Simulation summary

compound  space group  case  observed  method  remark  result
InGaN2  P4/mmm  on the lattice of InScN2  -  MACE-MPA-0 (machine-learned potential)  -  elastic stiffness constant C44 118.9 GPa
WReS4  Cm  +1.5% biaxial strain in the (100) plane  -  r2SCAN+D3(BJ)  -  lattice constant a 12.31 Å; b lattice parameter 3.210 Å; c 5.583 Å; ρ_calc 7.592 g/cm3; mean nearest-neighbour distance 2.388 Å; minimum first-shell distance around W 2.399 Å
rutile SnO2  P42/mnm  +3.6% shear strain between [100] and [001]  -  rigid-ion Morse (force field)  -  wavenumber of the lowest-lying optical phonon at the Brillouin zone centre (negative if imaginary) 170.1 cm⁻¹
Pb4GeSeTe4  R3m  -0.8% biaxial strain in the (0001) plane  -  GFN1-xTB (tight binding)  -  E_strained − E_unstrained 0.848 meV atom⁻¹; mean in-plane stress (negative in compression) -0.591 GPa
CoZnO2  R-3m  started as R-3m  -  r2SCAN meta-GGA  not the ground state  maximum site-projected spin moment 2.663 μB
ScAlN2  Cm  on the lattice of InAlN2  -  PW91  -  computed lowest direct band-gap energy E_dir 3.405 eV
SnS2  I-42d  -  -  WC  doubtful: it relaxed to a cell whose proportions differ from the given one's by over 8%  mean atomic volume 26.9 Å3/atom
GaTe  -  sheet, +2% biaxial strain in its plane  -  DFT-LDA  -  ionization potential 5.40 eV
CaMgS2  Fd-3m  -  -  PET-MAD-S 1.6 (machine-learned potential)  -  mean atomic volume 20.3 Å3/atom
Ru2MoGe2Si4  Cm  -  -  DFT (PBEsol)  -  mean atomic volume 14.3 Å3/atom
NaMn2TlF7  Imm2  -  -  r2SCAN meta-GGA  -  magnetization M 0.82 μ_B/atom
rock-salt TiC  -  -  bulk modulus 242 GPa (cubic, polycrystal, 293 K)  DFT-LDA  -  bulk modulus 285 GPa
Al2NP  P-3m1  -  -  PET-OMat-S (machine-learned potential)  -  mean atomic volume 11.9 Å3/atom
cubic ZrO2  Fm-3m  at 6 GPa  ZrO2 (monoclinic, P21/c) at ambient pressure: smallest direct gap 5.3 eV (electron energy loss spectroscopy)  GW (G0W0 from PBE)  -  computed lowest direct band-gap energy E_dir 5.197 eV
MgHgSeTe  R3m  -3% uniaxial strain along [1-100]  -  MACE-MPA-0 (machine-learned potential)  without LO-TO splitting  highest Γ-point phonon frequency 229 cm⁻¹
Al2PAs  R3m  -  -  DFT-LDA  -  hole effective mass (harmonic mean over directions) 0.281 mₑ; Voigt–Reuss–Hill shear modulus 44.16 GPa; VRH Young's modulus 112.4 GPa; relative total energy (P3m1 phase taken as zero) -0.93 meV atom⁻¹
Ga6P4SbAs  Cm  -  -  MACE-MPA-0+D3(BJ) (machine-learned potential)  without LO-TO splitting  highest Γ-point phonon frequency 370 cm⁻¹
HfSi2C3  P3m1  -  -  DFT (PBEsol)  -  electron effective mass m* 0.85 mₑ
BiLaO3  R3c  at 5 GPa  -  DFT (PBEsol)  -  lattice constant a 6.208 Å; c 13.95 Å; ρ_calc 8.474 g/cm3; mean nearest-neighbour distance 2.260 Å; mean La-site bond distance (CN = 6) 2.406 Å
rock-salt SnSe  Fm-3m  -0.8% biaxial strain in the (001) plane  unstrained SnSe (Fm-3m): volume 27.27 Å³/atom (diffraction)  DFT (PBE)  -  mean atomic volume 27.8 Å3/atom
Pb2TiZrO6  I4mm  -  -  MACE-MPA-0 (machine-learned potential)  -  formation energy per atom -2.52 eV atom⁻¹
CsRbPdBr5Cl  Imm2  -  -  r2SCAN meta-GGA  -  lattice constant a 7.412 Å; b lattice parameter 7.466 Å; c 10.64 Å; ρ_calc 4.287 g/cm3; mean nearest-neighbour distance 2.732 Å
MoNiGe4  R-3m  -  -  WC  -  computed VBM–CBM gap 0.00 eV
Sr2PdHgO4  P4/mmm  -  -  DFT-LDA  doubtful  D(E) averaged from about 0.2 eV below to about 0.2 eV above EF 0.233 states/eV per atom
ZnSnO3  R3c  +1% biaxial strain in the (0001) plane  -  DFT (PBE)  doubtful  average electronic part of the relative permittivity 5.160; n_avg (long-wavelength limit, mean over directions) 2.272
WSnSe4  P-6m2  -  -  LAK  doubtful: it includes the strain energy of another functional's geometry  formation energy per atom -0.13 eV atom⁻¹
CaZrPt4  F-43m  -  -  DFT (PBE)  doubtful: it includes the strain energy of another functional's geometry  formation energy per atom -0.80 eV atom⁻¹
In2BAlN4  I-4  +2% biaxial strain in the (001) plane  -  PBEsol+D3  doubtful  hole effective mass (harmonic mean over directions) 0.425 mₑ
VSeTe  R3m  -  -  optB88-vdW  -  D(E) averaged from about 0.2 eV below to about 0.2 eV above EF 0.381 states/eV per atom; avg. Fermi velocity vF 1.893 10⁵ m/s; degree of spin polarisation around EF -41.98 %; maximum site-projected spin moment 0.867 μB
ScLuSi2O7  C2  -  -  mBJ  -  computed VBM–CBM gap 6.02 eV
Fe4Co  R-3m  -  -  BLYP  doubtful: it includes the strain energy of another functional's geometry  formation energy per atom -0.04 eV atom⁻¹
InGaAs2  P3m1  +1.5% biaxial strain in the (11-20) plane  -  DFT (PBE)  -  wavenumber of the lowest-lying optical phonon at the Brillouin zone centre (negative if imaginary) 47.55 cm⁻¹